Computed values

| Compound | Symmetry | System | lab value | Theory | Remark | Result |
|---|---|---|---|---|---|---|
| orthorhombic Zr3NbO8 | Pmm2, #25 | - | - | GGA-PBEsol | - | atomic volume 10.9 Å^3/atom |
| HfNbSe2Te2 | Cm | - | - | r²SCAN+D3(BJ) | - | mean density of states in a window of roughly ±0.2 eV centred on EF 0.471 states/eV per atom; Hill-averaged shear modulus GH 23.44 GPa; polycrystalline Young's modulus (Hill) 56.86 GPa; Hill-averaged Poisson ratio 0.213 |
| tetragonal YAg2In2 | I4/mmm, #139 | - | - | GGA-PBEsol | - | formation energy per atom -0.25 eV/atom |
| γ-magnesium dihydride | - | -0.8% uniaxial strain along [010] | unstrained MgH2 (P42/mnm): volume 10.27 Å³/atom (diffraction) | GGA-PBEsol | - | atomic volume 9.8 Å^3/atom |
| tetragonal Ge (germanium) | P43212, #96 | +1% biaxial strain in the (001) plane, other dimensions held | - | HSE | - | calculated band gap 0.91 eV |
| hexagonal Ti6CuGa2 | P-62m, #189 | - | - | MACE-MPA-0 (machine-learned potential) | - | formation energy per atom -0.24 eV/atom |
| monoclinic HfCr2N | Cm, #8 | - | - | HSE | doubtful | calculated band gap 0.00 eV |
| tetragonal CaVIrGe2 | I-4m2, #119 | - | - | DFT-LDA | - | mean density of states in a window of roughly ±0.2 eV centred on EF 0.818 states/eV per atom; spin polarisation in the vicinity of the Fermi level 52.13 %; maximum site-projected spin moment 0.501 Bohr magnetons; magnetocrystalline anisotropy per atom (positive favours an easy axis over an easy plane) 0.053 meV atom⁻¹; K_MCA (> 0 for an easy axis) 0.496 MJ/m³; orbital moment of the most magnetic element 0.031 Bohr magnetons |
| trigonal BaIrRhO6 | P-31m, #162 | - | - | PBEsol+DMFT | - | largest long-lived d-shell local moment in the paramagnetic state 0.222 Bohr magnetons; largest instantaneous d-shell magnetic moment 1.395 Bohr magnetons; quasiparticle mass renormalization 1.069 |
| AlAsSiS | P3m1 | +1% biaxial strain in the (0001) plane, other dimensions held | - | rMGGAC | - | calculated band gap 1.81 eV |
| orthorhombic BaPbHf2O6 | Pmm2, #25 | - | - | mBJ | - | CBM effective mass 0.85 m_e |
| orthorhombic perovskite strontium zirconium trioxide | Pnma, #62 | +2.4% uniaxial strain along [100] | - | r²SCAN | - | energy relative to the unstrained structure 5.303 meV atom⁻¹; uniaxial stress (tension positive) 5.117 GPa |